DFT results

LiPtGa2 (space group Fm-3m)
functional: PET-OMAD-S (machine-learned potential)
bulk modulus: 111 GPa

CuPt-ordered InGaAs2 (space group R3m)
functional: PET-OMat-S (machine-learned potential)
bulk modulus: 51 GPa

fluorite-type PtSn2
functional: DFT (PBEsol)
bulk modulus: 108 GPa

NbTaGe2 (space group P4/mmm)
functional: DFT (PBE)
bulk modulus: 148 GPa

TiAl3O6 (space group R3)
functional: MACE-MPA-0 (machine-learned potential)
bulk modulus: 215 GPa

ordered Al0.5Ga0.5N (space group R-3m), on the lattice of ScGaN2
functional: PET-OMAD-S+D3(BJ) (machine-learned potential)
bulk modulus: 130 GPa

Sr4ScNbSe8 (space group C2/m)
functional: MACE-MPA-0 (machine-learned potential)
bulk modulus: 46 GPa

ordered CdS0.25Se0.75 (space group Pmmm)
functional: MACE-MPA-0 (machine-learned potential)
bulk modulus: 60 GPa

chalcopyrite ZnSiP2 (space group I-42d)
functional: CHGNet 0.3.0 (machine-learned potential)
bulk modulus: 54 GPa
observed: bulk modulus 97.5 GPa (powder)

Ag2PbGeS4 (space group C2/m)
functional: PET-OMat-S (machine-learned potential)
bulk modulus: 66 GPa

ordered Ge1.5Sn1.5N4 (space group Pm)
functional: MACE-MPA-0 (machine-learned potential)
bulk modulus: 126 GPa

Pb6SSe2Te3 (space group C2)
functional: PET-OMAD-S (machine-learned potential)
bulk modulus: 45 GPa

GaAlSb2 (space group Cm)
functional: PET-MAD-S 1.6 (machine-learned potential)
bulk modulus: 51 GPa

TiSTe (space group P6_3mc)
functional: PBE+D3(BJ)
bulk modulus: 38 GPa

CaZnO2 (space group P3m1)
functional: BLYP
bulk modulus: 85 GPa

rock-salt BN
functional: DFT (PBEsol)
bulk modulus: 401 GPa
observed: BN (c-BN, F-43m): bulk modulus 377 GPa